NiPdRhSc (space group Pmmm) by r2SCAN meta-GGA => quadrupole coupling size (Pd) 120 MHz, highest NQR line (Pd) 34.5 MHz
CaNiAs (space group P63/mmc) by r2SCAN meta-GGA => states at the Fermi level per eV per atom of its element (Ca 3d) 0.22, states at the Fermi level per eV per atom of its element (Ni 3d) 1.01, states at the Fermi level per eV per atom of its element (As 4s) 0.017, states at the Fermi level per eV per atom of its element (As 4p) 0.52
Ge2Ni8Si (space group Immm) by r2SCAN meta-GGA => elastic constant (C44) 113 GPa, elastic constant (C55) 97.7 GPa, elastic constant (C66) 115 GPa
Ge4La2MnPd3 (space group P-4m2) by r2SCAN meta-GGA => mean Bader basin volume (La) 21.8 Å³, mean Bader basin volume (Mn) 14.4 Å³, mean Bader basin volume (Pd) 20.6 Å³, mean Bader basin volume (Ge) 19.1 Å³
LaRh2GaSn (space group P4/nmm) by HSE06 hybrid DFT => calculated band gap 0.00 eV
As3La2PdRh4 (space group P-4m2) by r2SCAN meta-GGA => electrons per atom (filled shells, Pd 4d) 9.3, band centre from the Fermi level (filled shells, Pd 4d) -2.88 eV, electrons per atom (filled shells, As 4s) 1.5, band centre from the Fermi level (filled shells, As 4s) -11.92 eV, electrons per atom (filled shells, As 4p) 3.5, band centre from the Fermi level (filled shells, As 4p) -4.31 eV
AlHf3Ir2NiZn2 (space group Amm2) by r2SCAN meta-GGA => states at the Fermi level per eV per atom of its element (Hf 5d) 0.74, states at the Fermi level per eV per atom of its element (Ni 3d) 0.41, states at the Fermi level per eV per atom of its element (Ir 5d) 0.33, states at the Fermi level per eV per atom of its element (Zn 3d) 0.012, states at the Fermi level per eV per atom of its element (Al 3p) 0.43
GePd5Sb (space group P4/mmm) by r2SCAN meta-GGA => electrons per atom (filled shells, Sb 5s) 1.6, band centre from the Fermi level (filled shells, Sb 5s) -10.13 eV, electrons per atom (filled shells, Sb 5p) 3.2, band centre from the Fermi level (filled shells, Sb 5p) -4.71 eV
BaO3Sn2 (space group C2/c) by GW (G₀W₀@r²SCAN) => calculated band gap 2.29 eV
YbAmO4 (space group R-3m) by r2SCAN meta-GGA => interband ε2 (3 eV) 1.9, interband ε2 (5 eV) 3.7
FeO4P (space group P-1) by r²SCAN+U => volume 13.0 Å³ per atom [experiment: FeO4P (P3121): volume 13.73 Å³/atom (diffraction)]
F5NiSr (space group P212121) by r²SCAN+U => electron density of states mass 13 m_e, effective density of conduction states at 300 K 1.2e+21 per cm³, distance to the next conduction band of its spin 0.00 eV, distance to the conduction bottom of the other spin 1.53 eV, hole mass 3.9 m_e, hole density of states mass 2.3 m_e
ClCsLi2Te (space group I4mm) by r²SCAN+rVV10 => volume 28.5 Å³ per atom
AsB2Ta5 (space group I4/mcm) by r2SCAN meta-GGA => electrons per atom (filled shells, Ta 5d) 4.0, band centre from the Fermi level (filled shells, Ta 5d) -3.00 eV, electrons per atom (filled shells, B 2p) 2.6, band centre from the Fermi level (filled shells, B 2p) -4.01 eV, electrons per atom (filled shells, As 4s) 1.4, band centre from the Fermi level (filled shells, As 4s) -13.35 eV
STeZr (space group P3m1) by r²SCAN+rVV10 => permittivity at 633 nm (ε1) -0.70, permittivity at 633 nm (ε2) 12
Pd2AuF6 (space group C2/m) by r²SCAN+rVV10 => Neel temperature 36 K, mean field temperature 56 K, Curie Weiss temperature 38 K, magnon bandwidth 61 meV, fastest magnon speed 12 km/s, slowest magnon speed 2.1 km/s
AlRh4SnZn2 (space group P4/mmm) by r2SCAN meta-GGA => states at the Fermi level per eV per atom of its element (Rh 4d) 0.21, states at the Fermi level per eV per atom of its element (Zn 3d) 0.008, states at the Fermi level per eV per atom of its element (Al 3p) 0.10, states at the Fermi level per eV per atom of its element (Sn 5s) 0.019, states at the Fermi level per eV per atom of its element (Sn 5p) 0.13
C10H15NO (space group P21) by r²SCAN+rVV10 => electron density of states mass 3.0 m_e, effective density of conduction states at 300 K 1.3e+20 per cm³, distance to the next conduction band 0.15 eV, hole mass 12 m_e, hole density of states mass 8.8 m_e, effective density of valence states at 300 K 6.5e+20 per cm³
Ge3Ir4La2Mn (space group P-4m2) by r2SCAN meta-GGA (remark: metallic, and in good metals electrons carry most of the heat) => bulk over shear modulus 3.14, longitudinal sound speed 4.32 km/s, transverse sound speed 2.04 km/s, mean sound speed 2.30 km/s, Debye temperature 258 K, minimum lattice thermal conductivity 0.66 W/(m K)
BiFe2O6Sc (space group R3) by r²SCAN+U => effective density of valence states at 300 K 8.8e+19 per cm³, distance to the next valence band of its spin 0.50 eV, distance to the valence top of the other spin 0.06 eV
Ca3BCNCl2 (space group Pnma) by r²SCAN shifted to the HSE06 gap => onset of direct absorption at 1 per μm 3.37 eV, calculated onset above band gap 0.28 eV, onset of direct absorption at 10 per μm 4.01 eV, direct absorption at 589 nm 0.00 per μm, efficiency of an ideal solar cell 0.5 μm thick by direct absorption 2.4 %
GdNiO3 (space group R-3c) by r²SCAN+U => quadrupole coupling size (Ni) 2.66 MHz, highest NQR line (Ni) 1.33 MHz, field gradient Vzz (O) 10.7 ×10²¹ V/m², field gradient's asymmetry (O) 0.07, quadrupole coupling size (O) 6.65 MHz, highest NQR line (O) 1.99 MHz
Au2SiS3 (space group Cmc21) by r²SCAN+rVV10 => electron mass within layers 0.67 m_e, electron density of states mass 0.85 m_e, effective density of conduction states at 300 K 2e+19 per cm³, distance to the next conduction band 0.91 eV, hole mass 0.65 m_e, hole mass within layers 0.65 m_e
AgF4Y (space group Pnma) by r²SCAN shifted to the HSE06 gap => refractive index at long wavelengths 1.63, electronic permittivity 2.66, refractive index at 589 nm 1.65, birefringence at long wavelengths 0.014, birefringence at 589 nm 0.016, Abbe number 67
Ag4AlSc5 (space group P4/mmm) by r2SCAN meta-GGA (remark: metallic, and in good metals electrons carry most of the heat) => bulk over shear modulus 2.41, longitudinal sound speed 4.88 km/s, transverse sound speed 2.52 km/s, mean sound speed 2.82 km/s, Debye temperature 310 K, minimum lattice thermal conductivity 0.75 W/(m K)
Au2Ca3Mg (space group Immm) by r2SCAN meta-GGA => reflectance (450 nm) 71 %, reflectance (550 nm) 68 %, reflectance (633 nm) 68 %, reflectance (650 nm) 67 %
Ca2Sb2Yb (space group P-3m1) by r²SCAN+rVV10 => band centre from the valence band top (filled shells, Sb 5p) -2.60 eV
KCeSiS4 (space group P21/m) by r²SCAN+rVV10 => electron density of states mass 9.4 m_e, effective density of conduction states at 300 K 7.2e+20 per cm³, distance to the next conduction band of its spin 0.00 eV, distance to the conduction bottom of the other spin 0.77 eV, hole mass 17 m_e, hole density of states mass 10 m_e
Cd2Lu (space group P6/mmm) by r2SCAN meta-GGA => interband ε2 (3 eV) 11, interband ε2 (5 eV) 6.3
InNi4Pt (space group F-43m) by r2SCAN meta-GGA (remark: metallic, and in good metals electrons carry most of the heat) => bulk over shear modulus 2.93, longitudinal sound speed 4.91 km/s, transverse sound speed 2.38 km/s, mean sound speed 2.67 km/s, Debye temperature 341 K, minimum lattice thermal conductivity 0.99 W/(m K)
Ag2AlS4Zn (space group I-4) by r2SCAN meta-GGA => interband ε2 (0.5 eV) 15, interband ε2 (0.75 eV) 4.5, interband ε2 (1 eV) 4.5, interband ε2 (1.25 eV) 3.4, interband ε2 (1.5 eV) 1.8, interband ε2 (2 eV) 1.1
Al4PdRh (space group C2/m) by r2SCAN meta-GGA => electrons per atom (filled shells, Rh 4d) 8.5, band centre from the Fermi level (filled shells, Rh 4d) -3.52 eV, electrons per atom (filled shells, Pd 4d) 9.3, band centre from the Fermi level (filled shells, Pd 4d) -4.59 eV, electrons per atom (filled shells, Al 3p) 2.2, band centre from the Fermi level (filled shells, Al 3p) -4.67 eV